Computed values

Within PBEsol, BeHg2SeTe2 (Imm2) is found to have a cell volume per atom of 28 Å3/atom.

Within r2SCAN, Li2InScSSe3 (P1) is found to have a cell volume per atom of 25 Å3/atom.

Within MS0, CaK2Se2 (P-3m1) is found to have a cell volume per atom of 32 Å3/atom.

Ti4MoIr3 (I4/mmm) was studied in PBEsol, where its cell volume per atom equals 15 Å3/atom.

Within r2SCAN+SOC, ordered Hf0.5Ti2.5C2 (P3m1) (at 8 gigapascals) is found to have a cell volume per atom of 12 Å3/atom.

TiW2NiSi4 (Pm) was studied in SevenNet-l3i5 (machine-learned potential), where its cell volume per atom equals 14 Å3/atom.

Within HSE06, thortveitite-type zinc pyrovanadate (-4.5% isotropic strain within the (001) plane) is found to have a cell volume per atom of 12 Å3/atom. When unstrained Zn2V2O7 (C2/m) is measured, the volume is 12.71 Å³/atom (diffraction).

Within HSE06+D3(BJ), C7H13Cl2N (P2_12_12_1) (at 0.5 gigapascals) (remark: doubtful: the cell isn't fully relaxed) is found to have a cell volume per atom of 9 Å3/atom. Measurements on C7H13Cl2N (P212121) at ambient pressure find a volume of 9.96 Å³/atom (293 K, diffraction).